B19 TiAu martensite
functional: GGA-PBEsol
lattice constant a: 4.602 Å
lattice constant b: 2.866 Å
lattice constant c: 4.925 Å
density: 12.52 g/cm³
mean distance to the nearest neighbour: 2.793 Å
shortest distance between two atoms: 2.793 Å
measured: a = 4.622, b = 2.914, c = 4.897 Å (orthorhombic Pmma, 5 K, neutron powder diffraction, on the paper's own axes)

zinc-blende GaP in F-43m, No. 216
functional: GGA-PBEsol
lattice constant a: 5.444 Å
density: 4.146 g/cm³
mean distance to the nearest neighbour: 2.357 Å
mean distance from Ga to its 4 nearest neighbours: 2.357 Å
measured: a = 5.451 Å (zincblende, 300 K), density 4.13 g/cm³ (theoretical density)

CaSn2CuO4 in P4mm
functional: r²SCAN+D3(BJ)
lattice constant a: 3.854 Å
lattice constant c: 7.788 Å
density: 5.813 g/cm³
mean distance to the nearest neighbour: 2.101 Å
mean distance from Ca to its 4 nearest neighbours: 2.259 Å

GeSi2O6 in C2, No. 5
functional: r2SCAN meta-GGA
lattice constant a: 8.645 Å
lattice constant b: 4.898 Å
lattice constant c: 5.488 Å

ScFeCl6 in R3, No. 146
functional: rev-vdW-DF2
lattice constant a: 6.181 Å
lattice constant c: 17.33 Å
density: 2.724 g/cm³
mean distance to the nearest neighbour: 2.408 Å
mean spacing of the layers: 5.777 Å

RuS2 in Pnnm, No. 58, Co_Ru center, 1 in 8
functional: r2SCAN meta-GGA
lattice constant a: 4.567 Å
lattice constant b: 5.619 Å
lattice constant c: 3.573 Å
mean distance from the doped site to its 6 nearest neighbours: 2.333 Å
change in volume per atom: -0.610 %

Al2Cu in P2/m, No. 10, In_Al center (next to 8 Al and 4 Cu), 1 in 24
functional: GGA-PBEsol
lattice constant a: 4.750 Å
lattice constant b: 2.785 Å
lattice constant c: 6.551 Å
mean distance from the doped site to its 12 nearest neighbours: 2.790 Å
change in volume per atom: 1.647 %

CdSc2O4 in Fd-3m
functional: r2SCAN meta-GGA
lattice constant a: 9.029 Å

W2Mo in I4/mmm, No. 139
functional: GGA-PBEsol
lattice constant a: 3.145 Å
lattice constant c: 9.448 Å
density: 16.48 g/cm³
mean distance to the nearest neighbour: 2.724 Å
shortest distance between two atoms: 2.724 Å

InGa2P2As in Cm, No. 8
functional: r2SCAN meta-GGA
lattice constant a: 13.27 Å
lattice constant b: 4.003 Å
lattice constant c: 5.686 Å
density: 4.755 g/cm³
mean distance to the nearest neighbour: 2.405 Å
β of the conventional cell: 115.2 °

SnGe3Si8 in P1
functional: r2SCAN meta-GGA
lattice constant a: 3.931 Å
lattice constant b: 6.500 Å
lattice constant c: 10.42 Å

ε-MoO3
functional: rev-vdW-DF2
lattice constant a: 3.902 Å
lattice constant b: 3.703 Å
lattice constant c: 7.257 Å
density: 4.686 g/cm³
mean distance to the nearest neighbour: 1.770 Å
β of the conventional cell: 103.4 °
measured: a = 3.954, b = 3.687, c = 7.095 Å (on the paper's own axes); MoO3 (molybdite, Pnma): density 4.71 g/cm³ (299 K, X-ray density)

In2GaAlSb4 in Pmm2
functional: GGA-PBE
lattice constant a: 4.545 Å
lattice constant b: 9.089 Å
lattice constant c: 6.434 Å

η2-AlCu
functional: GGA-PBEsol
lattice constant a: 11.95 Å
lattice constant b: 4.058 Å
lattice constant c: 6.829 Å

bct Si in I4/mmm, No. 139
functional: r2SCAN meta-GGA
lattice constant a: 6.654 Å
lattice constant c: 3.845 Å
density: 2.192 g/cm³
mean distance to the nearest neighbour: 2.344 Å
mean distance from Si to its 4 nearest neighbours: 2.361 Å
measured: Si (diamond, Fd-3m): density 2328 kg/m³ (298 K)

Si3CGe2 in P3m1, No. 156, under +2.25% of biaxial strain in the (0001) plane (on the ordered crystal's own axes)
functional: GGA-PBEsol
lattice constant a: 3.724 Å
lattice constant c: 8.994 Å

D8m Mo5Si3, In_Si center (next to 8 Mo and 2 Si), 16.7% In
functional: GGA-PBEsol
lattice constant a: 9.750 Å
lattice constant c: 4.939 Å
mean distance from the doped site to its 10 nearest neighbours: 2.676 Å
change in volume per atom: 4.335 %

cotunnite-type BaH2
functional: GGA-PBEsol
lattice constant a: 6.655 Å
lattice constant b: 4.111 Å
lattice constant c: 7.728 Å
density: 4.378 g/cm³
mean distance to the nearest neighbour: 2.630 Å
shortest distance between two atoms: 2.558 Å
measured: a = 6.81, b = 4.168, c = 7.87 Å (powder X-ray diffraction, on the paper's own axes), density 4.21 g/cm³ (C29)

HfSi3O8 in C2/m, N substituting for O (site 2 of 3), 6.25% N
functional: GGA-PBEsol
lattice constant a: 8.542 Å
lattice constant b: 5.774 Å
lattice constant c: 4.354 Å
mean distance from the doped site to its 2 nearest neighbours: 1.773 Å
change in volume per atom: 0.452 %

V3As2Se3 in P-62m, No. 189, Te_As center, 1 in 6
functional: GGA-PBEsol
remark: not the ground state
lattice constant a: 7.041 Å
lattice constant c: 3.272 Å
mean distance from the doped site to its 6 nearest neighbours: 2.834 Å
change in volume per atom: 3.157 %

NbZrN2 in P-6m2, O substituting for N, 1 in 18
functional: GGA-PBEsol
lattice constant a: 3.040 Å
lattice constant c: 5.529 Å
mean distance from the doped site to its 6 nearest neighbours: 2.268 Å
change in volume per atom: 0.141 %

In2SeS in P6_3mc, No. 186, Ga_In center (next to 1 In and 3 Se), 1 in 16
functional: PBE+D3(BJ)
lattice constant a: 3.930 Å
lattice constant c: 16.37 Å
mean distance from the doped site to its 4 nearest neighbours: 2.529 Å
change in volume per atom: -1.034 %

stannite Cu2CdGeSe4 in I-42m, No. 121
functional: GGA-PBEsol
lattice constant a: 5.739 Å
lattice constant c: 11.03 Å
density: 5.741 g/cm³
mean distance to the nearest neighbour: 2.422 Å
shortest distance between two atoms: 2.386 Å
measured: a = 5.748, c = 11.053 Å (tetragonal stannite, diffraction), density 5.45 g/cm³ (α, stannite type)

MgZnSSe in P3m1, No. 156
functional: GGA-PBEsol
lattice constant a: 3.972 Å
lattice constant c: 6.576 Å